Calculated properties

SevenNet-0 (machine-learned potential) run on monoclinic In2Al6AsPSb6 (space group No. 8) finished: cell volume per atom = 29 Å^3/atom
vdW-DF2 run on cubic IrAsTe (space group No. 198) finished: cell volume per atom = 23 Å^3/atom
PET-OMat-S (machine-learned potential) run on monoclinic Sc2V2AsP3O16 (space group No. 8) finished: cell volume per atom = 12 Å^3/atom
HSE06 run on monoclinic Cs2Cu2Cd2Se3S (space group No. 8) finished: cell volume per atom = 30 Å^3/atom
PBEsol run on rhombohedral TaNb2Ag6 (space group No. 166) finished: cell volume per atom = 17 Å^3/atom
PBEsol run on tetragonal BaEu3H4Cl4 (space group No. 107) finished: cell volume per atom = 19 Å^3/atom
r2SCAN+SOC run on tetragonal LaRu2GeP (space group No. 107) finished: cell volume per atom = 18 Å^3/atom
PBEsol run on PdSnTeSe3 (space group P21) finished: cell volume per atom = 25 Å^3/atom
r2SCAN run on tetragonal MnSi2 (space group No. 139) finished: cell volume per atom = 12 Å^3/atom
SevenNet-0 (machine-learned potential) run on NbO2 (space group P21/c) finished: cell volume per atom = 12 Å^3/atom; vs experiment: NbO2 (I41/a): volume = 11.68 Å³/atom (diffraction)
r2SCAN run on trigonal La2Au6Al (space group No. 164) finished: cell volume per atom = 22 Å^3/atom
rVV10 run on orthorhombic VS2 (space group No. 63) finished: cell volume per atom = 18 Å^3/atom
HSE06 run on Ba2GeO4 (space group P21/m) finished: cell volume per atom = 18 Å^3/atom
r2SCAN run on orthorhombic MgZn2O3 (space group No. 69) finished: cell volume per atom = 10 Å^3/atom
PBEsol run on rhombohedral CaRh2In (space group No. 166) finished: cell volume per atom = 22 Å^3/atom
LDA run on tetragonal Fe5Si2Ge (space group No. 139) finished: cell volume per atom = 10 Å^3/atom
HSE06 run on tetragonal HfNbN (space group No. 129) finished: cell volume per atom = 14 Å^3/atom
r2SCAN run on monoclinic MgBi2O4 (space group No. 12) finished: cell volume per atom = 15 Å^3/atom
PET-OMat-S (machine-learned potential) run on HfZrCo2Ni2Zn2 (space group P-4m2) finished: cell volume per atom = 14 Å^3/atom
vdW-DF2 run on Sc10Ag8TlCd (space group I4/mmm) finished: cell volume per atom = 22 Å^3/atom
BEEF-vdW run on Ba2Sr3Ca (space group Amm2) finished: cell volume per atom = 56 Å^3/atom
r2SCAN run on Ta2Ti2Mo5 (space group Fmm2) finished: cell volume per atom = 16 Å^3/atom
PET-OMAD-S (machine-learned potential) run on triclinic Ti2TaSi5Ge (space group No. 1) finished: cell volume per atom = 14 Å^3/atom
PBEsol run on Nb2RuSi2 (space group P4/mbm) finished: cell volume per atom = 15 Å^3/atom